Calculated properties

W2TiSnS8 (#12) was studied in DFT (PBEsol), where its density of electronic states g(E) within roughly 0.4 eV on either side of the Fermi level equals 0.403 states/eV per atom.

RhAsI (#156) was studied in DFT (r2SCAN) (remark: doubtful: it includes the strain energy of another functional's geometry), where its formation energy per atom equals -0.26 eV per atom.

The neutral Te vacancy (site 1 of 2) in Ga4Te2SeS (#156) (32-atom cell, from the pure elements) was studied in PBEsol+D3(BJ) (remark: doubtful: it includes the strain energy of another functional's geometry), where its ΔEf equals 2.33 eV.

The neutral Si vacancy in Ge3Si (#12) (under +0.8% of biaxial strain in the (100) plane ({111} on the underlying cubic axes), 32-atom cell, Si-rich) was studied in PET-OMat-S (machine-learned potential), where its ΔEf equals 2.54 eV.

Within revPBE, CdIn(010) surface (#65) (18.9 Å film) is found to have a work function of 3.87 eV.

WGeSi (#107) was studied in rev-vdW-DF2, where its density of electronic states g(E) within roughly 0.4 eV on either side of the Fermi level equals 0.193 states/eV per atom.

A nanosheet of Sb2SeTe2 (#160) (3 layers) was studied in HSEsol (remark: doubtful), where its ionization potential equals 5.59 eV.

Zn2PI(11-20) surface (#160) (4.0 Å film) was studied in DFT (PBE), where its electron affinity (EA) equals 3.18 eV.

Within PET-OMat-S (machine-learned potential), Si3GeSn2(100) surface (#44) (8.2 Å film, hydrogen-capped) is found to have a surface energy referenced to the bulk and molecular H2 of 0.154 J/m².

The (10-10) surface of HfNi2Sb (P63/mmc) (11.0 Å film) was studied in PET-OMat-S (machine-learned potential), where its surface energy per unit area equals 1.94 J/m².

The (100) surface of PdNi (Pmmn) (8.1 Å film) was studied in DFT (PBE), where its density of electronic states g(E) within roughly 0.2 eV on either side of the Fermi level equals 1.771 states/eV per atom, its spin polarization around the Fermi energy equals -79.56 % and its maximum spin magnetic moment on a single atom equals 0.960 μ_B.

Within DFT (PBEsol), Cs4SnPb3I12 (#229) is found to have a ρ of 4.783 g/cm3, a mean NN distance of 3.366 Å, a cell parameter a of 12.47 Å, a mean bond length at the Sn site for 6-fold coordination of 3.088 Å and a mean bond length at the Pb site for 6-fold coordination of 3.128 Å.

Within DFT (PBE), neutral antisite Sb on the Al sublattice in InAlAsSb (#25) (32-atom cell) (remark: doubtful) is found to have a net spin magnetization integrated over the cell of 0.249 μ_B and a maximum spin magnetic moment on a single atom of 0.034 μ_B.

Within DFT-LDA, hcp Ag (P63/mmc) is found to have a density of electronic states g(E) within roughly 0.2 eV on either side of the Fermi level of 0.290 states/eV per atom.

Within DFT (PBE), hexagonal Li3P is found to have a cell volume per atom of 14.8 Å³ per atom. When Li3P (P63/mmc) is measured, the volume is 14.63 Å³/atom (167 K, diffraction).

A sheet of BiSbTe3 (R3m) (3 layers) was studied in PBE+D3(BJ), where its mean NN distance equals 3.053 Å, its out-of-plane distance between the outermost atoms equals 27.64 Å and its mean layer spacing equals 10.09 Å.

TaV4 (#12) was studied in DFT (PBE), where its formation energy per atom equals 0.04 eV per atom.

Within MACE-MPA-0+D3(BJ) (machine-learned potential), the neutral Al vacancy in In3AlP3Sb (#160) (32-atom cell, from the pure elements) is found to have a ΔEf of 3.23 eV.

Within DFT (PBEsol), D022 TaAl3(100) surface (#139) (5.8 Å film) is found to have a density of electronic states g(E) within roughly 0.2 eV on either side of the Fermi level of 0.608 states/eV per atom.

SnSi2(100) surface (#12) (6.2 Å film, hydrogen-capped) was studied in SCAN, where its electron affinity (EA) equals 3.69 eV.

BiSeI(010) surface (#62) (4.2 Å film) was studied in DFT (r2SCAN), where its computed VBM–CBM gap equals 2.38 eV. When bulk BiSeI (Pnma) is measured, the optical gap is 1.3 eV (light polarised E parallel to c).

Within PET-MAD-S 1.6 (machine-learned potential), Ga4PNAs2 (#6) is found to have a formation energy per atom of -0.29 eV per atom.

CuInSeS(010) surface (#9) (8.0 Å film) was studied in DFT (r2SCAN), where its mean NN distance equals 2.340 Å, its film thickness t from the outermost nuclear positions equals 6.372 Å and its minimum distance between any two atoms equals 2.201 Å.

The neutral Si vacancy (site 3 of 4) in TiNbSi4 (#38) (30-atom cell, from the pure elements) was studied in PET-OMat-S (machine-learned potential), where its ΔEf equals 0.96 eV.

The (11-20) surface of MgSnBi2 (R3m) (4.8 Å film) was studied in DFT (PBE), where its electron affinity (EA) equals 4.04 eV.

TiPtSi2(100) surface (#31) (7.1 Å film) was studied in DFT (PBEsol), where its density of electronic states g(E) within roughly 0.2 eV on either side of the Fermi level equals 0.698 states/eV per atom.

Within DFT (PBEsol), Ba2TaSnO6 (Fm-3m) is found to have a density of electronic states g(E) within roughly 0.4 eV on either side of the Fermi level of 0.172 states/eV per atom.

rocksalt HgS (#225) was studied in SCAN (remark: doubtful), where its density of electronic states g(E) within roughly 0.4 eV on either side of the Fermi level equals 0.338 states/eV per atom.

Sb incorporated on the Si sublattice (site 3 of 3) in SnSi3Ge4 (#5) (1 in 12) was studied in optB88-vdW, where its computed width of the largest electronic gap close to EF equals 0.290 eV and its computed ε(lowest unoccupied) − ε(highest occupied) equals 0.000 eV.

t-Te(0001) surface (11.9 Å film) was studied in DFT (PBE), where its electron affinity (EA) equals 5.46 eV. In experiments on Te (P3121), the electron affinity is 4.6 eV.

Within DFT (PBE), LiBC5(010) surface (#38) (7.6 Å film) is found to have a mean NN distance of 1.499 Å, a film thickness t from the outermost nuclear positions of 6.455 Å and a minimum distance between any two atoms of 1.252 Å.

NaAg2CuI4 (P-42m) was studied in B3LYP (remark: doubtful: it includes the strain energy of another functional's geometry), where its formation energy referenced to the P-43m phases of Na3CuI4 and Ag3CuI4 equals 1.491 meV/atom.